Simulation summary

Bi3 Cu1 O6 (P2/m), (110) slab, 6.3 Å film by HSEsol => calculated E_gap 1.92 eV
Nb5 Ta2, thin (0001)-oriented layer, about 13 Å thick ({111} on the underlying cubic axes), with Mo for the outermost Ta by HISS => calculated E_gap 0.00 eV
La2 Lu1 O6 Sc1 (P-6m2), (11-20) slab, 5.6 Å film by DFT-HSE06 => calculated E_gap 3.82 eV
B1 Fe1 Ir1 (Fdd2), (010) slab, 9.7 Å film by DFT-HSE06 => calculated E_gap 0.00 eV
ordered Sn0.5Si0.5C3 (I-4) by DFT (LDA) => calculated E_gap 1.54 eV
BaVSn2F8 (P-1), (010) surface, 11.0 Å film by DFT-HSE06 => calculated E_gap 2.20 eV
Au4 Ca1 Sc1, thin (110)-oriented layer, about 10 Å thick, with Ag for the outermost Au by HISS => calculated E_gap 0.00 eV
CaRhZn (Pnma), (010) surface, 4.4 Å film by DFT-r2SCAN => calculated E_gap 0.00 eV
Co1 Hf1 Pt2 (I4/mmm), (100) slab, 7.8 Å film by DFT-r2SCAN => calculated E_gap 0.00 eV
Ag1 S2 Y1 (P2/m), (100) slab, 19.4 Å film by DFT-HSE06 => calculated E_gap 3.01 eV
Al2 Au6 Cu1 (Fmmm), (001) slab, 12.4 Å film by DFT-HSE06 => calculated E_gap 0.00 eV
Al2 B1 Ga1 In1 P5 (Cm) by DFT-HSE06 => calculated E_gap 1.04 eV
BaZrO3 (Imma) by WC => calculated E_gap 3.23 eV; vs expt.: BaZrO3 (cubic perovskite, Pm-3m): band gap = 4.76 eV (UV-visible transmittance)
Al1 Ga2 In2 P3 S3 (Pmm2) by DFT-HSE06 => calculated E_gap 2.29 eV
Au2 Ba1 (I4_1/amd), (100) slab, 8.9 Å film by DFT-PBEsol => calculated E_gap 0.00 eV
Bi1 Hf1 Zr1 (I4mm), (110) slab, 13.2 Å film by DFT-PBEsol => calculated E_gap 0.00 eV